We ran r²SCAN on the (10-10) surface of ThPd2Al3 (P6/mmm) and found that its adsorption energy of the undissociated CH4 molecule with the r²SCAN meta-GGA is -0.18 eV and its r²SCAN co-adsorption energy of adjacent CH4 fragments is -0.40 eV.

When the UIr2Si2(1 1 2) surface (P4/nmm) is calculated with RPBE, the E_ads(O) from RPBE is -1.20 eV.

We ran r2SCAN+U on CoInO3 (P21/m) and found that its total magnetic moment per atom is 0.00 Bohr magnetons per atom.

We ran r²SCAN on Heusler ScNi2In and found that its formation energy is -0.46 eV per atom.

When NbO-type tungsten mononitride is calculated with r²SCAN, the volume per atom is 11.5 Å3/atom. Experimentally, WN (P-6m2) has a volume of 10.23 Å³/atom (diffraction).

When CaFe2O4-type NaScHfO4 is calculated with r²SCAN, the density is 6.09 g cm⁻³, the decomposition energy ΔEd (compound minus competing phases) is 19 meV atom⁻¹ and the crystal binding energy relative to isolated atoms is 6.66 eV per atom.

When U2Nb2O11 (C2/m) is calculated with r²SCAN, the total magnetic moment per atom is 0.00 Bohr magnetons per atom.

When hexagonal boron nitride with substitutional carbon at sites B(-1,-2), B(0,0), N(-1,-2) and N(0,-1) is calculated with our DFT code (HSE06), the ZPL position is 3.435 eV, the HR factor S is 1.70, the linear Stark shift dipole moment is 8.83 D and the E_triplet − EGS is 2.80 eV.

When the RbIr2Si2(0 0 1) surface (I4/mmm) (a different cut) is calculated with r²SCAN, the surface energy σ is 0.57 J m-2.

When the CaPd2In(3 3 1) surface (Fm-3m) is calculated with GGA-PBE, the surface energy σ is 0.78 J m-2.

When spinel Y2CdSe4 is calculated with r²SCAN, the density is 4.99 g cm⁻³, the decomposition energy ΔEd (compound minus competing phases) is 3 meV atom⁻¹ and the crystal binding energy relative to isolated atoms is 4.57 eV per atom.

We ran VASP (PBEsol) on Ge with 10% Si, doped with 10^20.15 cm⁻³ Ga, grown at 600 °C and found that its log10 of the p-type carrier density in 1/cm³ is 20.15, its acceptor ionization energy EA is 0.0107 eV, its base-10 logarithm of the equilibrium solubility in cm⁻³ is 20.73 and its supersaturation in energy terms is -0.368 eV.

When ErPO4 (I41/amd) is calculated with r²SCAN, the volume per atom is 11.6 Å3/atom. Measurements on it find a volume of 11.73 Å³/atom (diffraction).

When ZrTiTe6 (Pm) is calculated with r2SCAN+rVV10, the volume per atom is 28.4 Å3/atom.

When YNi (Pm-3m) is calculated with r²SCAN, the formation energy is -0.31 eV per atom.

When interstitial H in BeAl2S4 (Fd-3m) is calculated with the study of a defect (r2SCAN+rVV10, against HSE06's band edges), the defect formation energy for a midgap Fermi level, minimized over the allowed atomic chemical potentials is 1.77 eV.

When a crystal of ZnTe with arsenic doping of 10^19.43 per cm³, thermally annealed at 700 °C following 1000 °C growth at anion share 0.3 under hydrogen at 10^0 bar is calculated with HSE (33% exact exchange) defect and phase energies in mass action, the supersaturation in energy terms is -0.129 eV.

We ran r2SCAN+D4 on germanium monosulfide (P1) and found that its decomposition energy ΔEd (compound minus competing phases) is 33 meV atom⁻¹.

We ran r²SCAN on RuB4S4 (P1) and found that its volume per atom is 12.0 Å3/atom.

We ran r²SCAN on Ti5N6 (C2/m) and found that its volume per atom is 10.0 Å3/atom.

We ran PET-MAD on the LaRh3B2(10-11) surface (P6/mmm) and found that its E_ads(N2, molecular) (MLIP energies and geometries) is -1.19 eV and its MLIP energy of adjacent coadsorbed N2 fragments (MLIP-relaxed structures) is -2.56 eV.

We ran r²SCAN on CsIrGe (I4/mmm) and found that its total magnetic moment per atom is 0.00 Bohr magnetons per atom.

When the BaGa2SiTe6(1 1 0) surface (I222) is calculated with r2SCAN+rVV10, the ionisation energy is 5.46 eV.

We ran r²SCAN on KCu3S2 (C2/m) and found that its density is 4.31 g cm⁻³, its decomposition energy ΔEd (compound minus competing phases) is 46 meV atom⁻¹ and its crystal binding energy relative to isolated atoms is 3.62 eV per atom. In the lab, KCu3S2 (CsAg3S2 type, C2/m) shows a density of 4.46 g/cm³ (X-ray density, X-ray diffraction).

We ran PET-MAD on the TbPtIn(11-21) surface (P-62m) and found that its E_ads(CH4, molecular) (MLIP energies and geometries) is -0.38 eV and its MLIP energy of adjacent coadsorbed CH4 fragments (MLIP-relaxed structures) is -0.04 eV.

We ran VASP (PBEsol) on Zn-doped GaSb (10^16.5 cm⁻³) grown at 700 °C with an anion share of 0.05 and found that its log10 of the p-type carrier density in 1/cm³ is 19.73, its log₁₀ of the charge carried by compensating defects in e per cm³ is 15.83, its base-10 logarithm of the equilibrium solubility in cm⁻³ is 20.57 and its supersaturation in energy terms is -1.07 eV.

When CsLa3Sb2Te2 (P6_3/mmc) is calculated with r2SCAN+rVV10, the density is 5.63 g cm⁻³, the decomposition energy ΔEd (compound minus competing phases) is 5 meV atom⁻¹ and the crystal binding energy relative to isolated atoms is 4.64 eV per atom.

We ran r²SCAN on LaAgPb (P-62m) and found that its total magnetic moment per atom is 0.00 Bohr magnetons per atom.

We ran VASP (PBEsol) on P-doped ZnSe (10^16.89 cm⁻³) grown at 1000 °C with an anion share of 0.31 (remark: in holes, at the solubility limit) and found that its common logarithm of the doping limit per cubic centimetre is 18.86.

When UPt3Ge (P4mm) is calculated with r²SCAN, the maximum atomic magnetic moment μ_max is 2.25 μB, the magnetisation μ0M is 0.00 T, the modulus of the electron spin polarization P(EF) is 0.0 % and the ferromagnetic stabilization energy relative to the lowest competing magnetic order is -55 meV per magnetic atom.

When the Si(O)–NH–Si dimer terminated with chlorine at both ends under +1% strain is calculated with GGA-PBE, the strain plus steric repulsion energy is 0.82 eV per dimer and the ionization energy (IE) is 5.24 eV.

When CeB2C2 (P4/mbm) is calculated with r2SCAN+rVV10, the volume per atom is 10.9 Å3/atom. As measured, it has a volume of 11.22 Å³/atom (diffraction).